{"compound": "Li2MgMn3O8", "space_group": "R-3m", "system": "+2.4% uniaxial strain along [0001], other dimensions held", "method": "DFT (r2SCAN)", "highest spin moment of any atom [μB]": 2.874, "expt.": "unstrained Li2MgMn3O8 (cation-ordered cubic spinel, P4332): ordered moment = 3 μB (powder, for Mn, 1.8 K, SQUID magnetisation isotherm up to 7 T)"}
{"compound": "YGaN2", "space_group": "No. 166", "system": "lattice fixed to that of ScGaN2", "method": "WC", "theoretical electronic band gap [eV]": 1.11}
{"compound": "ordered Ga0.75Al0.25As", "space_group": "No. 115", "system": "+1% isotropic strain within the (001) plane", "method": "GFN1-xTB (tight binding)", "remark": "without LO-TO splitting", "maximum zone-center phonon frequency (no LO-TO splitting) [cm⁻¹]": 329}
{"compound": "w-BN", "space_group": "No. 186", "method": "HSE06@PBE", "theoretical electronic band gap [eV]": 6.58, "expt.": "BN (phase not stated): band gap = 6.0 eV"}
{"compound": "LaY3O6", "space_group": "No. 146", "system": "-1.5% isotropic strain within the (0001) plane", "method": "HSE06@PBE", "theoretical electronic band gap [eV]": 6.09}
{"compound": "tetragonal WSi2", "space_group": "I4/mmm", "method": "DFT (PBE)", "mean atomic volume [Å3/atom]": 13.6, "expt.": "volume = 13.48 Å³/atom (diffraction)"}
{"compound": "TaW3Ag", "space_group": "No. 8", "method": "DFT (r2SCAN)", "remark": "doubtful: the average over energy may be far from the value at the Fermi level itself, and can even change the other way", "electronic density of states near the Fermi level (within about 0.2 eV) [states/eV per atom]": 0.618}
{"compound": "SrCuSb", "space_group": "No. 194", "system": "uniaxial strain ε = +2% along [0001]", "method": "DFT (r2SCAN)", "mean atomic volume [Å3/atom]": 26.5}